We ran r2SCAN+D4 on monoclinic Bi4CaSrO8 (Cm, no. 8) (+2.4% (100) biaxial strain, out-of-plane dimension fixed) and found that its energy relative to the unstrained cell is 6.347 meV/atom and its mean in-plane stress, positive in tension is 2.292 GPa. We ran PBEsol+SOC on LiNbCu4 (F-43m) and found that its density of states within about 0.2 eV of the Fermi level is 0.684 states/eV per atom. We ran PBEsol on RuRhZnSn (F-43m) (remark: doubtful: differences from other cells or methods may come from unequal k-meshes, smearings or other settings) and found that its shear modulus (Hill average) is 93.21 GPa, its Young's modulus (Hill average) is 242.5 GPa, its elastic constant C11 is 303.8 GPa, its elastic constant C12 is 152.8 GPa and its elastic constant C44 is 107.3 GPa. When hexagonal InKO2 (P63/mmc, no. 194) ((11-20) in-plane biaxial strain of +1%) is calculated with r2SCAN, the lowest optical phonon at the zone centre (negative if imaginary) is 51.45 cm⁻¹, the mean electronic relative permittivity is 3.603 and the long-wavelength refractive index (mean over directions) is 1.898. As measured, KIO3 (P1) has an optical gap of 4.02 eV (single crystal, 298 K, optical absorption edge). When hexagonal potassium iodate (KIO3) (P63, no. 173) is calculated with HSE06, the calculated band gap is 5.92 eV. We ran r2SCAN on trigonal MnScNaCl6 (P312, no. 149) and found that its volume is 24.6 Å³/atom. We ran LAK on hexagonal ZnAgZr (P-6m2, no. 187) and found that its volume is 19.0 Å³/atom. When LuRu3B (Pm-3m) is calculated with MS2, the volume is 14.1 Å³/atom. When rhombohedral Ge7Si3 (R3m, no. 160) ((11-20) in-plane biaxial strain of +0.8%) is calculated with MACE-MPA-0 (machine-learned potential), the energy relative to the unstrained cell is 1.386 meV/atom and the mean in-plane stress, positive in tension is 1.225 GPa. When orthorhombic HfSc2O4 (Cmmm, no. 65) is calculated with PBEsol, the bulk modulus is 135 GPa. We ran PBEsol on half-Heusler MgLiSb (in the unit cell of LiMgBi) and found that its mean distance to the nearest neighbour is 2.922 Å and its mean distance from the Sb site to its 8 nearest neighbours is 2.922 Å. When GaAg3 (Pm-3m) is calculated with rVV10 (remark: without LO-TO splitting), the highest zone-center phonon frequency is 152 cm-1. We ran PET-OMAD-S+D3(BJ) (machine-learned potential) on rhombohedral aluminium sulphide (Al2S3) (R-3, no. 148) and found that its volume is 16.9 Å³/atom. We ran PBEsol on monoclinic MgSrBa2S4 (P2/m, no. 10) and found that its volume is 26.7 Å³/atom. When tetragonal Au2RhTa (P4/mmm, no. 123) is calculated with PET-OMAD-S (machine-learned potential) (remark: doubtful: it relaxed to a cell whose proportions differ from the given one's by over 8%), the lowest optical phonon at the zone centre (negative if imaginary) is 72.60 cm⁻¹. Experiment gives unstrained BaWO4 (tetragonal, I41/a) a = 5.614, c = 12.715 Å and a density of 6.35 g/cm³. We ran r2SCAN on tetragonal barium tungsten oxide ((001) in-plane biaxial strain of +2%) and found that its lattice constant a is 5.757 Å, its lattice constant c is 12.43 Å, its density is 6.209 g/cm³, its mean distance to the nearest neighbour is 1.944 Å, its shortest distance from Ba to its first shell of neighbours is 2.735 Å and its longest distance from Ba to its first shell of neighbours is 2.854 Å. We ran r2SCAN on tetragonal CoWZrSi2 (I-4m2, no. 119) ((110) in-plane biaxial strain of -3%) and found that its density of states within about 0.2 eV of the Fermi level is 0.603 states/eV per atom, its spin polarisation near the Fermi level is -19.47 %, its largest spin moment on one atom is 1.413 μB, its energy relative to the unstrained cell is 33.60 meV/atom and its mean in-plane stress, positive in tension is -11.92 GPa. We ran WC on hexagonal Al3ZnSc2 (P63/mmc, no. 194) and found that its density of states within about 0.4 eV of the Fermi level is 0.705 states/eV per atom. We ran mBJ on cubic TaGaBa2O6 (Fm-3m, no. 225) and found that its calculated band gap is 5.07 eV. We ran SevenNet-l3i5 (machine-learned potential) on monoclinic Ti3NbSi4 (Pm, no. 6) and found that its shear modulus (Hill average) is 84.47 GPa, its Young's modulus (Hill average) is 215.3 GPa, its Poisson's ratio (Hill average) is 0.275, its longitudinal speed of sound in a polycrystal is 7.521 km/s, its transverse speed of sound in a polycrystal is 4.192 km/s and its elastic Debye temperature is 562.7 K. When orthorhombic ScYN2 (Pmmn, no. 59) (+1.5% (001) biaxial strain, out-of-plane dimension fixed) is calculated with PET-OMat-S+D3(BJ) (machine-learned potential) (remark: without LO-TO splitting), the highest zone-center phonon frequency is 564 cm-1. When Hf2PtPd (Amm2) is calculated with HSE06, the density of states within about 0.2 eV of the Fermi level is 0.441 states/eV per atom and the mean Fermi velocity is 4.098 10⁵ m/s. When orthorhombic GeSSe (I212121, no. 24) is calculated with HSE06, the calculated band gap is 2.91 eV. When Pb3ZnS4 (P4/mmm) is calculated with HSE06, the lowest optical phonon at the zone centre (negative if imaginary) is -150.9 cm⁻¹. We ran r2SCAN-L on Heusler AlRu2Nb and found that its formation energy is -0.69 eV/atom. When tetragonal InCuCa2 (P4/mmm, no. 123) is calculated with PET-OMat-S (machine-learned potential), the lowest optical phonon at the zone centre (negative if imaginary) is 82.54 cm⁻¹. We ran HSE06 on RhAg2CuAl4 (P3m1) (remark: without LO-TO splitting) and found that its highest zone-center phonon frequency is 353 cm-1. Measurements on unstrained Au (Fm-3m) find a volume of 16.96 Å³/atom (diffraction). We ran WC on Au (Fm-3m) (+3% uniaxial strain along [001]) and found that its volume is 17.2 Å³/atom. When hexagonal molybdenum diarsenide (MoAs2) (P63/mmc, no. 194) (in the unit cell of CrAs2) is calculated with PBEsol (remark: without LO-TO splitting), the highest zone-center phonon frequency is 433 cm-1. When triclinic ZnK3F6 (P-1, no. 2) ((001) in-plane biaxial strain of -1.5%) is calculated with r2SCAN (remark: doubtful: a missing or small moment may come from starting with too little spin, or none), the density of states within about 0.2 eV of the Fermi level is 1.007 states/eV per atom. When monoclinic AlLu3C2F4 (Cm, no. 8) (in the unit cell of Lu3ScC2F4) is calculated with PBEsol, the lowest optical phonon at the zone centre (negative if imaginary) is -204.8 cm⁻¹, the mean electronic relative permittivity is 5.058 and the long-wavelength refractive index (mean over directions) is 2.249. We ran PBEsol on tetragonal RhCuMo2 (I4/mmm, no. 139) (in the unit cell of Mo2IrRh) and found that its calculated band gap is 0.00 eV.